## CsHg4As3 (space group P4/mmm)
DFT (r2SCAN) results
remark: without LO-TO splitting
ω_max(Γ): 131 cm^-1

## ZnSiN2 (space group P-6m2)
PBE+D3(BJ) results
remark: without LO-TO splitting
ω_max(Γ): 722 cm^-1

## AuCl (space group P63mc)
DFT-PBEsol results
remark: without LO-TO splitting
ω_max(Γ): 309 cm^-1

## AsAlN2 (space group P3m1)
SevenNet-l3i5 (machine-learned potential) results
remark: doubtful: it relaxed to a cell whose proportions differ from the given one's by over 8%; without LO-TO splitting
ω_max(Γ): 767 cm^-1

## TaWAs2 (space group Pmm2)
DFT-PBEsol results
remark: without LO-TO splitting
ω_max(Γ): 272 cm^-1

## InAl2As2Sb (space group Imm2)
PET-OMAD-S (machine-learned potential) results
remark: without LO-TO splitting
ω_max(Γ): 339 cm^-1

## Ga2AlP3 (space group P3m1)
MACE-MPA-0+D3(BJ) (machine-learned potential) results
remark: without LO-TO splitting
ω_max(Γ): 448 cm^-1

## TaP (space group Fm-3m)
DFT-PBEsol results
remark: without LO-TO splitting
ω_max(Γ): 282 cm^-1
experimental value: TaP (non-centrosymmetric body-centred tetragonal (NbAs type), I41md): highest zone-centre phonon 410.9 cm⁻¹ (single crystal, 300 K, polarized micro-Raman)

## fluorite-type CoSi2 (space group Fm-3m)
PET-OMat-S (machine-learned potential) results
remark: without LO-TO splitting
ω_max(Γ): 342 cm^-1

## TiNiSi2 (space group P4/mmm), (001) plane strained biaxially by -1.5%
PET-OMat-S (machine-learned potential) results
remark: without LO-TO splitting
ω_max(Γ): 395 cm^-1

## NiAs-type PdSb, (10-10) plane strained biaxially by +4.5%
MACE-MPA-0 (machine-learned potential) results
remark: without LO-TO splitting
ω_max(Γ): 144 cm^-1

## dolomite CaMgC2O6 (space group R-3)
DFT-PBEsol results
remark: without LO-TO splitting
ω_max(Γ): 1441 cm^-1
experimental value: highest zone-centre phonon 1441 cm⁻¹ (295 K, Raman)

## Sn3S4Se2 (space group P-3m1)
PBE+D3(BJ) results
remark: without LO-TO splitting
ω_max(Γ): 338 cm^-1

## ordered Zn0.5Hg0.5Se0.25Te0.75 (space group Pmm2)
Stillinger-Weber (force field) results
remark: without LO-TO splitting
ω_max(Γ): 295 cm^-1

## MgSnN2 (space group P3m1), pressurized to 5 GPa
DFT-PBEsol results
remark: without LO-TO splitting
ω_max(Γ): 678 cm^-1

## ordered SnS1.75Se0.25 (space group P3m1)
SevenNet-l3i5+D3(BJ) (machine-learned potential) results
remark: without LO-TO splitting
ω_max(Γ): 334 cm^-1

## CdSnO3 (space group R3c)
SevenNet-0 (machine-learned potential) results
remark: without LO-TO splitting
ω_max(Γ): 645 cm^-1

## V2SiN2S2 (space group P-6m2), (0001) plane strained biaxially by -1.6%
DFT-PBE results
remark: without LO-TO splitting
ω_max(Γ): 956 cm^-1

## ZrS2, 2D form, lattice fixed to that of SnS2
DFT-PBE results
remark: without LO-TO splitting
ω_max(Γ): 330 cm^-1

## R8 Si (space group R-3)
PET-OMAD-S (machine-learned potential) results
remark: without LO-TO splitting
ω_max(Γ): 487 cm^-1
experimental value: Si (diamond, Fd-3m): highest zone-centre phonon 520.2 cm⁻¹ (single crystal, 298 K, Raman scattering)

## ordered Hf0.5Ti0.5Si0.75Ge0.25 (space group Pm)
PET-MAD-S 1.6 (machine-learned potential) results
remark: without LO-TO splitting
ω_max(Γ): 428 cm^-1

## HfWGe2Si2 (space group C2)
PET-OMat-S (machine-learned potential) results
remark: without LO-TO splitting
ω_max(Γ): 372 cm^-1

## ScZn3C2 (space group P6/mmm)
PET-OMat-S (machine-learned potential) results
remark: without LO-TO splitting
ω_max(Γ): 458 cm^-1

## B2 W0.5Mo0.5 (space group Pm-3m), biaxially strained by +1.5% in the (001) plane, cell otherwise fixed
PET-MAD-S 1.6 (machine-learned potential) results
remark: without LO-TO splitting
ω_max(Γ): 172 cm^-1

## rutile (TiO2), uniaxial [001] strain of -2.4%, laterally clamped
PBE+D3(BJ)-ATM results
remark: without LO-TO splitting
ω_max(Γ): 814 cm^-1
experimental value: unstrained TiO2 (rutile, P42/mnm): highest zone-centre phonon 826 cm⁻¹ (Raman)

## Cs2PtCl6 (space group Fm-3m)
DFT-PBE results
remark: without LO-TO splitting
ω_max(Γ): 317 cm^-1
experimental value: highest zone-centre phonon 338.9 cm⁻¹ (low-temperature Raman)

## ordered Ta0.25Nb0.75P (space group C2)
DFT-PBEsol results
remark: without LO-TO splitting
ω_max(Γ): 410 cm^-1

## SrInAlO4 (space group R3m)
MACE-MPA-0 (machine-learned potential) results
remark: without LO-TO splitting
ω_max(Γ): 687 cm^-1

## ordered MoSe0.5Te1.5 (space group P3m1), [11-20] axis strained uniaxially by -1%
PBE+D3(BJ) results
remark: without LO-TO splitting
ω_max(Γ): 316 cm^-1

## Li2PdO2 (space group Immm)
DFT-PBE results
remark: without LO-TO splitting
ω_max(Γ): 594 cm^-1

## GaP, lattice fixed to that of InP
GFN1-xTB (tight binding) results
remark: without LO-TO splitting
ω_max(Γ): 224 cm^-1
experimental value: unstrained GaP (zincblende, F-43m): highest zone-centre phonon 365 cm⁻¹ (quoted experimental phonon frequency)

## CoFeTiO5 (space group Cm)
PET-OMat-S (machine-learned potential) results
remark: without LO-TO splitting
ω_max(Γ): 766 cm^-1